Formula & Symmetry & System & Functional & Remark & Result & observed \\
\hline
YbNiAl & P31m, trigonal & - & GAM & - & density of states within about 0.4 eV of the Fermi energy 0.583 states/eV per atom & - \\
TiW$_4$Si$_{10}$ & I4/mmm, tetragonal & silicon-site aluminum (site 5 of 5), 10% Al doping & DFT (PBEsol) & - & density of states within about 0.4 eV of the Fermi energy 0.296 states/eV per atom & - \\
(110)-oriented Ta$_4$WMn$_5$ surface & P4/mmm, tetragonal & 8.5 Å thick & DFT (r2SCAN) & - & surface energy per unit area 3.21 J/m² & - \\
ZrVN$_2$ & P3m1, trigonal & - & r2SCAN+D3(BJ) & - & enthalpy of formation -1.53 eV atom⁻¹ & - \\
MgPd4Sb & C2/m & neutral Pd vacancy (next to 3 Mg, 7 Pd and 2 Sb), 36-atom cell & hybrid DFT (HSE06) & - & density of states within about 0.4 eV of the Fermi energy 0.288 states/eV per atom & - \\
Zn$_2$SeMoO$_7$ & P2$_1$, monoclinic & oxygen-site nitrogen (site 6 of 7), 1 in every 28 substituted & DFT (PBEsol) & - & net spin magnetisation per cell 1 μB; largest single-site spin moment (m$_{max}$) 0.482 μB & - \\
B20 nickel monosilicide & - & silicon-site bismuth, 1 in every 16 substituted & HSE12 & - & density of states within about 0.4 eV of the Fermi energy 0.198 states/eV per atom & - \\
Na$_2$SO$_3$ (sodium sulfite) & P-3, trigonal & neutral oxygen vacancy defect, 36-atom simulation cell & mBEEF & - & calculated largest spacing between adjacent energy levels near the Fermi level 3.379 eV; calculated HOMO-LUMO energy gap ΔE$_{HL}$ 3.379 eV & - \\
LiBrF$_4$ & I-4, tetragonal & bromine-site sulfur, 12.5% S doping & hybrid DFT (HSE06) & - & calculated largest spacing between adjacent energy levels near the Fermi level 3.496 eV; calculated HOMO-LUMO energy gap ΔE$_{HL}$ 3.496 eV; net spin magnetisation per cell 1 μB; largest single-site spin moment (m$_{max}$) 0.339 μB & - \\
PtGaAl$_4$ & I4$_1$/amd, tetragonal & - & DFT (r2SCAN) & - & density of states within about 0.4 eV of the Fermi energy 0.217 states/eV per atom & - \\
ZnSeO$_3$ (zinc selenite) & Pnma, orthorhombic & zinc-site bismuth, 1 in every 8 substituted & r2SCAN+D3(BJ) & - & calculated largest spacing between adjacent energy levels near the Fermi level 2.529 eV; calculated HOMO-LUMO energy gap ΔE$_{HL}$ 0.537 eV & - \\
YIrZn$_4$ & F-43m, cubic & - & r2SCAN+rVV10 & - & calculated largest spacing between adjacent energy levels near the Fermi level 0.869 eV; calculated HOMO-LUMO energy gap ΔE$_{HL}$ 0.869 eV & - \\
CaYPt2 & P4/mmm & (110) surface, 7.3 Å film & DFT (PBEsol) & - & surface energy per unit area 1.09 J/m² & - \\
(110)-oriented MgNi$_2$Al surface & P4/mmm, tetragonal & 4.1 Å thick & HSEsol & - & work function 4.17 eV & - \\
BiGaO3 & R-3 & - & hybrid DFT (HSE06) & doubtful: it relaxed to a cell whose proportions differ from the given one's by over 8% & calculated electronic band gap 4.57 eV & - \\
In2SeS & P63mc & sheet, 1 layer & HISS & doubtful & EA 4.20 eV & - \\
eta-TiNi3 & P63/mmc & - & DFT (PBEsol) & - & volume 11.3 Å³ per atom & volume 11.67 Å³/atom (diffraction) \\
La$_4$GeP$_2$ & Cmcm, orthorhombic & - & vdW-DF3-opt2 & - & density of states within about 0.4 eV of the Fermi energy 0.699 states/eV per atom & - \\
Sn$_2$Se$_3$ (tin sesquiselenide) & R-3c, rhombohedral & (0001) surface, 9.7 Å thick & DFT (r2SCAN) & - & work function 4.77 eV & - \\
Ti4GaC2As & P-6m2 & Ta substituting for Ti (site 2 of 2), 1 in 16 & DFT (PBEsol) & - & substitution energy 0.19 eV & - \\
Y2Pd4CuGa3 & C222 & Ni substituting for Pd (site 2 of 3), 1 in 12 & DFT (PBEsol) & doubtful: it relaxed to a cell whose proportions differ from the given one's by over 8% & density of states within about 0.4 eV of the Fermi energy 0.520 states/eV per atom & - \\
RbFeS2O8 & P-3 & Cl substituting for O (4-fold site), 1 in 24 & DFT (r2SCAN) & not the ground state & a-axis lattice constant 4.956 Å; lattice constant c 8.427 Å; mean shortest interatomic distance from the doping site 2.073 Å; relative change in volume per atom 4.822 % & - \\
Ca$_3$Ni$_4$Si$_4$ & I-43m, cubic & neutral silicon-on-nickel antisite, 33-atom simulation cell & DFT (r2SCAN) & - & density of states within about 0.4 eV of the Fermi energy 0.443 states/eV per atom & - \\
(11-20)-oriented Cu$_6$Al surface & R-3m, rhombohedral & 3.9 Å thick & hybrid DFT (HSE06) & - & work function 4.45 eV & - \\